Computed values

With rSCAN, we obtain for CoNi2Si3Ge3 (Imm2, No. 44) (remark: doubtful: it includes the strain energy of another functional's geometry) an energy of mixing from CoNi2Si6 and CoNi2Ge6 in the Immm structure of 43.45 meV/atom.

With r2SCAN, we obtain for SrLaAlO4 (I4mm, No. 107) a lattice constant a of 3.766 Å and a lattice constant c of 12.51 Å.

Calculations on the (111) surface of bcc Fe (Im-3m) (6.4 Å film) with PBEsol yield a work function of 4.14 eV. When it is measured, the work function is 4.81 eV (bcc, single crystal, (111) face, photoemission).

With PBE+D3(BJ), we obtain for AgInCl4 (P-1, No. 2) an electron effective mass of 0.47 m_e.

With PBE, we obtain for a 2D slab of TiSe2 a work function of 5.33 eV.

With PBEsol, we obtain for a (11-20) slab of wurtzite GaAs (P6_3mc, No. 186) (t_film = 8.0 Å) a mean distance to the nearest neighbour of 2.421 Å, a distance between the film's outermost nuclei of 6.420 Å and a shortest distance between two atoms of 2.403 Å.

Calculations on a (0001) slab of α-Al2O3 (t_film = 6.6 Å) with HSE06@PBE yield a calculated smallest direct gap of 6.587 eV. When bulk Al2O3 (R-3c) is measured, the band gap is 8.8 eV.

With PET-OMat-S (machine-learned potential), we obtain for a (11-20) slab of MgCdS2 (R3m, No. 160) (t_film = 4.1 Å) a surface energy of 0.38 J/m2.

With PBEsol, we obtain for Ba2S3 (I4_1md, No. 109) a formation energy of -1.72 eV/atom.

With PBE, we obtain for a sheet of GeS2 a lattice constant a of 3.511 Å and a height between the outermost atoms of 2.857 Å.

With PBEsol, we obtain for a (100) slab of Ga5AsSb4 (I-4, No. 82) (t_film = 14.3 Å) an ionization potential of 4.82 eV.

Calculations on a neutral Se vacancy in TiSnS3Se (P3m1) (24-atom cell) with PBE+D3(BJ) yield a mean outward shift of the defect site's first shell of neighbours of 0.235 Å and a largest shift of a host atom of 0.253 Å.

Calculations on a (11-20) slab of Ta2CS (R-3m, No. 166) (t_film = 8.1 Å) with PBE yield a work function of 4.15 eV.

With RPBE, we obtain for a (11-20) slab of TaNbC2 (R-3m, No. 166) (t_film = 9.5 Å) a work function of 3.73 eV.

Calculations on the (10-10) surface of hexagonal-diamond Ge (P63/mmc) (3.5 Å film, hydrogen-capped) with PBEsol yield an ionization potential of 4.78 eV.

Calculations on La2TiBiO6 (R3, No. 146) with HSEsol yield a calculated widest gap near the Fermi level of 1.663 eV, a calculated gap between filled and empty levels of 1.480 eV and a largest spin moment on one atom of 0.117 μB.